First-principles data

Crystal & Symmetry & System & Functional & Remark & Result & experiment \\
\hline
interstitial H near the interface of amorphous HfO2 on amorphous InGa3Zn2O8 & - & 1.2 Å into the amorphous InGa3Zn2O8 from interface 2, bonded to 1 O at charge +1, bonded to 2 Zn at charge -1, Fermi level at the VBM of amorphous InGa3Zn2O8, against H2 molecules & HISS & one site in one model; not checked against measurements & defect formation energy in charge state +1 -3.88 eV & - \\
B at a (11-24)[1-100] STGB in hcp Ru & - & interstitial site, solute coverage 1.55 atoms/nm² & r2SCAN & - & closest B-Ru approach 2.16 Å; net atomic charge of the B solute from Bader analysis -0.15 e; segregation-induced normal expansion of the grain boundary, relative to the undecorated boundary 0.05 Å & - \\
freestanding (001)-oriented ZrO2 thin film 6 cation layers thick, cut from the ferroelectric orthorhombic Pca2_1 phase & - & ε_biaxial = +3%, 1 OH⁻(ads) on P+ and 1 H⁺(ads) on P− per cell of area 28 Å², polar axis ∥ [001] & one-shot HSE06 on r2SCAN+rVV10 orbitals and geometries & not checked against measurements; sensitive to the arrangement of H; the k-mesh can miss a band edge & ionization energy (IE) of the surface toward which the polarization points 7.50 eV; VBM depth below the vacuum level of the negative polar face 7.00 eV; depth of the conduction band minimum below the vacuum level of the positive polar face 2.37 eV; depth of the conduction band minimum below the vacuum level of the negative polar face 1.88 eV; calculated energy band gap (counting any surface states) 5.1 eV & - \\
L10 CdPd & - & - & r2SCAN & - & unit-cell parameter a 3.037 Å; c 3.667 Å & a = 3.032, c = 3.623 Å (296 K, powder XRD) \\
interstitial H near the interface of amorphous HfO2 on amorphous In3GaZn2O8 & - & 3.0 Å into the amorphous In3GaZn2O8 from interface 1, bonded to 1 O at charge +1, bonded to 1 Hf + 1 Zn at charge -1 & HSE06 & one site in one model; this method missed its lab check & isotropic H-1 hyperfine coupling constant of the atom with the largest spin density, charge state 0 1351.1 MHz & - \\
gas-phase reaction In(OEt)3 → InH(OEt)2 + MeCHO & - & - & transition-state theory on r2SCAN-D4//PBE0-D3(BJ) & not checked against measurements & log10[k∞(200 °C)/s⁻¹] 0.5; log10[k∞(300 °C)/s⁻¹] 2.8; log10[k∞(400 °C)/s⁻¹] 4.4 & - \\
the gas-phase reaction SeHEt → SeH + Et & - & - & a collision-limit estimate on ωB97M-V//PBE0-D3(BJ) & not checked against measurements & upper limit of log10 k∞ (k∞ in s⁻¹) at 200 °C -10.2; upper limit of log10 k∞ (k∞ in s⁻¹) at 300 °C -5.3; upper limit of log10 k∞ (k∞ in s⁻¹) at 400 °C -1.9 & - \\
periclase (MgO) & - & Hg incorporated on the Mg sublattice, ground-state configuration in each charge state & HSE06 & the supercell may bias an open shell's anisotropy; not checked against measurements & formation energy change ΔE_form at the VBM for defect charge +1 and a -1.5% hydrostatic change in cell volume 171 meV; formation energy change ΔE_form at the VBM for defect charge +1 and a +1.5% hydrostatic change in cell volume -164 meV; change in defect formation energy at -2% biaxial strain in the (001) plane, most favorable orientation, charge state +1, Fermi level at the VBM 231 meV; change in defect formation energy at +2% biaxial strain in the (001) plane, most favorable orientation, charge state +1, Fermi level at the VBM -330 meV; change in defect formation energy at -1% strain under uniaxial stress along [110] for charge state +1, most favorable orientation, Fermi level at the VBM 71 meV; change in defect formation energy at +1% strain under uniaxial stress along [110] for charge state +1, most favorable orientation, Fermi level at the VBM -45 meV & - \\
a free-standing (101) film of 5 cation layers cut from polar orthorhombic (Pca21) HfO2 & - & polar axis c, bare & r2SCAN+rVV10 & not checked against measurements; includes the effect of the field from its faces' net charge; it may have no barrier to the lower form; only metastable & surface excess energy per unit area relative to the parent crystal, averaged over both sides 2.407 J m-2; energy with respect to the bulk monoclinic (P21/c) phase 1138.2 meV per cation; energy relative to the most stable structure found for this film 104 meV per cation & - \\
amorphous In-Ga-Zn oxide (In:Ga:Zn = 2:1:2) & - & Zn atom (bonded to 5 O; 3.61 Å from the defect) at an O vacancy (charge 0; the missing O was bonded to 1 In, 1 Ga and 2 Zn; nearest metals Zn at 1.5 Å, Ga at 1.7 Å, In at 1.9 Å, Zn at 2.6 Å and Zn at 3.6 Å) & HSE06 on r2SCAN geometries & such values missed their lab check; a learned potential made the glass & ⁶⁷Zn NQCC (C_Q) 15.7 MHz & - \\
thermal ALD of Ni2Si on Ni-terminated δ-Ni2Si(100) (b < a < c setting) using Ni(CO)4 followed by SiH4 & - & doses: 10 Pa for 2 s then 100 Pa for 10 s, with 5 s purges & a mean-field microkinetic model on rev-vdW-DF2 (worse than guessing on published processes) & this model missed its lab check; growth from the precursor alone may be false; the model has no sink for the precursor's carbon, so any that stays limits growth; saturation is unsure, as dense layers rebuild the surface; unlimited, CVD-like growth from an endless supply of gas, off the film's composition, with solid C favoured & net per-cycle Ni growth at 400 °C 160000 atoms/nm²; net per-cycle Si growth at 400 °C 310000 atoms/nm² & - \\
bixbyite Y2O3 & - & Cl incorporated on the O sublattice & HSE06 & - & r_min(Cl–Y), charge state q = +1 2.52 Å; off-centre displacement of the Cl atom at charge +1 0.34 Å; r_min(Cl–Y), charge state q = 0 2.53 Å; off-centre displacement of the Cl atom at charge 0 0.35 Å; r_min(Cl–Y), charge state q = -1 2.53 Å; off-centre displacement of the Cl atom at charge -1 0.34 Å & - \\
Ag at the Σ5 (210)[001] symmetric tilt grain boundary in fcc Cu & - & one solute atom per 0.86 nm² & PBEsol & the same calculation in r2SCAN missed its lab check & energy change on moving the solute from a substitutional site in bulk Cu to the most stable segregation site -0.57 eV & - \\
non-crystalline In-Ga oxide of metal composition In:Ga = 1:1 & - & In atom (bonded to 6 O at 2.08 to 2.35 Å), melt-quench model no. 4, without defects & LAK on r2SCAN geometries & such values missed their lab check, which had only other elements; a learned potential made the glass; the sign means little, as η is near 1 & ¹¹⁵In nuclear quadrupole coupling constant (C_Q) -160 MHz & - \\
the reaction SiF* + H* → HF* + Si* on Rh(111) & - & - & RPBE//rev-vdW-DF2 & not checked against measurements & reaction energy with each species adsorbed separately 1.85 eV & - \\
tetragonal (P42/nmc) ZrO2 with Y on 6.25% of the cation sites, compensating vacancies on 1.56% of the O sites and uncompensated vacancies on 3.12% of the O sites & - & stress-free, one quasi-random Zr30Y2O61 cell & r2SCAN+rVV10 & - & Y effective coordination number 7.8; average length of bonds to Y 2.318 Å; Zr effective coordination number 6.6; average length of bonds to Zr 2.156 Å; O effective coordination number 3.5; average length of bonds to O 2.165 Å & - \\
AlNi & Pm-3m & free-standing 1.29 nm thick (100) film, 9-atomic-layer slab, Al termination on both surfaces, ordered Cl overlayer adsorbed on the upper one at a coverage of 6.1 atoms/nm², 300 K, current ∥ [010] & PBEsol on rescaled r2SCAN geometries & not checked against measurements & ballistic-limit G/W (chemical potential shift Δμ = -0.2 eV) 15.1 G₀/nm; ballistic-limit G/W (chemical potential shift Δμ = -0.1 eV) 13.9 G₀/nm; ballistic-limit G/W (chemical potential shift Δμ = +0.1 eV) 15.2 G₀/nm; ballistic-limit G/W (chemical potential shift Δμ = +0.2 eV) 14.4 G₀/nm & - \\
amorphous SiO2 with 4.1 OH per nm² & - & bis(2,4-dimethylpentadienyl)ruthenium adsorbed on a full inhibitor layer of acetic acid (bound by AcOH + OH* → C2H3O2* + H2O; 3.4 per nm²), less one molecule per cell,, 1.45 nm² cell & transition-state theory on rev-vdW-DF2//r2SCAN+rVV10 & not checked against measurements; one patch of a glass that a learned potential made; the slab has a lower form; with estimated vibrations & decadic logarithm of the molecular desorption rate constant in s⁻¹ at 150 °C 11.8 & - \\
near-interface V_O, SiO2 on the polar faces of GaN & - & 1.8 Å into the amorphous SiO2 from interface 2, the N face, (000-1), of GaN against SiO2, at a site bonded to 1 Ga + 1 Si & HISS & one site in one model; the defect moves or rebonds away from this site; not converged with the cell's size; the same calculation in HSE06 missed its lab check & thermodynamic charge-state transition energy (+2/0) from the valence band top of GaN 2.34 eV & - \\
amorphous TiO2 with 4.1×10¹⁴ OH/cm² & - & MoO2Cl2 adsorbed on a full inhibitor layer of aniline (bound by aniline + OH* → C6H6N* + H2O; 2.7 per nm²), less one molecule per cell,, surface cell area 1.46 nm² & HSE06-D3(BJ)//r2SCAN+rVV10 & not checked against measurements; one patch of a glass that a learned potential made & E_ads of the molecule (negative = bound) -1.56 eV & - \\
amorphous Ga-Zn oxide (Ga:Zn = 5:1) & - & Ga atom (neighbours O at 1.90, 1.91, 1.91, 1.97 and 2.01 Å; nearest metal Ga at 2.84 Å; 5.17 Å from the defect) at an O vacancy (charge +1; the missing O was bonded to 3 Ga; nearest metals Ga at 1.9 Å, Ga at 2.1 Å, Ga at 2.4 Å, Ga at 2.4 Å and Ga at 3.2 Å) & LAK on r2SCAN geometries & a learned potential made the glass; this form is never the stable one in HSE06 & atomic s spin population ρ_s in the PAW sphere 0.002 electrons; n_p↑ − n_p↓ within the atomic PAW sphere 0.002 electrons; local d spin magnetization in the PAW sphere 0.001 electrons & - \\
pair of neutral He and Y atoms in vacuum & - & lowest-energy state found, with respect to the isolated atoms & scalar-relativistic LDA & not checked against measurements & E_int at R = 0.7 Å 76.48 eV; E_int at R = 0.8 Å 49.42 eV; E_int at R = 0.9 Å 32.90 eV; E_int at R = 1 Å 22.16 eV; E_int at R = 1.1 Å 14.90 eV; E_int at R = 1.2 Å 9.917 eV & - \\
clean Mo(110) surface & - & MoCl5 adsorbed on a full inhibitor layer of thiophene (bound by thiophene → C4H4S*; 2.6 per nm²), less one molecule per cell,, surface cell area 1.54 nm², p = 10 Pa & transition-state theory on r2SCAN+rVV10 & not checked against measurements; with estimated vibrations & log10(equilibrium coverage) of the molecularly adsorbed species at 400 °C, as a fraction of sites and with reactions neglected 0.0 & - \\
amorphous Ga2O3 (a-Ga2O3) & - & O atom (neighbours Ga at 1.83 Å (which has 4 O), Ga at 1.84 Å (4 O), Ga at 1.86 Å (4 O); 2.45 Å from the defect) at an O vacancy holding one H (charge +1; as H on metal; the missing O was bonded to 3 Ga; nearest metals Ga at 1.8 Å, Ga at 1.8 Å, Ga at 2.6 Å, Ga at 3.1 Å and Ga at 3.4 Å) & HSE06 ΔSCF on r2SCAN geometries & not checked against measurements; a learned potential made the glass; without the cell's charged background, about 0.2 eV higher per unit of positive charge & ΔE_B(O 1s) with respect to the pristine-film O average 0.67 eV & - \\